DFT results

[LDA] (110)-oriented PtZrSi surface (F-43m), 8.6 Å thick (remark: doubtful: it includes the strain energy of another functional's geometry): surface energy = 2.27 J/m²
[r2SCAN] GeSb2Se2Te2 (R3m): calculated smallest direct gap = 0.642 eV
[PET-OMat-S (machine-learned potential)] CoRuSi2 (P21): volume = 12.1 Å³ per atom
[HSE06@PBE] 2H-WSSe (P63mc), sheet, 2 layers: calculated band gap = 1.52 eV; vs measured: WSSe (P3m1): optical gap 1.89 eV (film, 1 layer, 4 K, reflectance contrast and photoluminescence)
[PET-MAD-S 1.6 (machine-learned potential)] Al6P3SbAs2 (Pm): formation energy = -0.58 eV per atom
[r2SCAN] (100)-oriented ordered TiSi0.5Ge0.5 surface (C2/m), 8.7 Å thick: work function = 3.72 eV
[rev-vdW-DF2] TaMoS2Se2 (P3m1): density of states within about 0.4 eV of the Fermi level = 0.357 states/eV per atom
[vdW-DF-C09] LaIn3 (Pm-3m): calculated band gap = 0.00 eV; vs measured: band gap 0 eV (a metal, no gap)
[r2SCAN] (010)-oriented NiPt3Si4 surface (P21/m), 8.8 Å thick: work function = 4.97 eV
[PW91] VSi2, (0001)-oriented film, roughly 8 angstroms thick: work function = 4.14 eV
[Stillinger-Weber (force field)] ZnHg2S2Se (P3m1): elastic constant C44 = 23.88 GPa, Poisson's ratio (Hill average) = 0.336, longitudinal speed of sound in a polycrystal = 3.862 km/s, transverse speed of sound in a polycrystal = 1.921 km/s, elastic Debye temperature = 221.8 K
[HSE06@PBE] (110)-oriented zinc-blende GaP surface, 15.4 Å thick: calculated band gap = 1.74 eV; vs measured: bulk GaP (F-43m): band gap 2.24 eV (300 K)
[PBE] HfSnS4 (I41/a), (110) surface, 6.6 Å film: mean distance to the nearest neighbour = 2.454 Å, distance between the film's outermost nuclei = 6.074 Å, shortest distance between two atoms = 2.403 Å
[PBE] Ga4InAlN6 (Cm): mean distance from In to its 4 nearest neighbours = 2.158 Å, mean distance from Ga to its 4 nearest neighbours = 1.976 Å
[PBE+D3(BJ)] MoSeTe (P-3m1), 2D form, 2-layer-thick film: ionization energy = 4.08 eV
[HSE06] RuLaBa2O6 (R-3), iridium-for-ruthenium substitution (Ir(Ru)), 14.3% Ir doping (remark: doubtful): net spin moment of the cell = 16 μB, largest spin moment on one atom = 2.191 μB
[PBEsol] cubic diamond (C), (111) surface, H-terminated 12.3 Å slab: calculated band gap = 2.73 eV; vs measured: bulk C (diamond, Fd-3m): band gap 5.5 eV (300 K)
[r2SCAN] Ga2TeSe, neutral Se-on-Ga antisite (next to 1 Ga and 3 Te) in a sheet, 64-atom cell: net spin moment of the cell = 1 μB, largest spin moment on one atom = 0.216 μB
[PBE] SiO2 (R32), bismuth-for-silicon substitution (Bi(Si)), 1 of 9 replaced: lattice constant c = 7.909 Å, mean distance from the doped site to its 4 nearest neighbours = 2.147 Å, change in volume per atom = 3.792 %
[SevenNet-l3i5 (machine-learned potential)] TaScO4 (C2/c), zirconium-for-scandium substitution (Zr(Sc)), 1 of 4 replaced: substitution energy = 1.01 eV
[PBE+D3] ZnSn3O4 (Amm2), 2D form, layer number N = 1: hole mass (harmonic mean over directions) = 4.003 m_e
[PBE] (11-20)-oriented ordered AlAs0.5Sb0.5 surface (P3m1), 4.2 Å thick: ionization energy = 5.55 eV
[PBE+D3(BJ)] (010)-oriented ordered InP0.4As0.2Sb0.4 surface (Cm), 8.7 Å thick: calculated smallest direct gap = 1.101 eV
[PBEsol] Sn2Si3GeC4 (P3m1): density of states within about 0.4 eV of the Fermi level = 0.180 states/eV per atom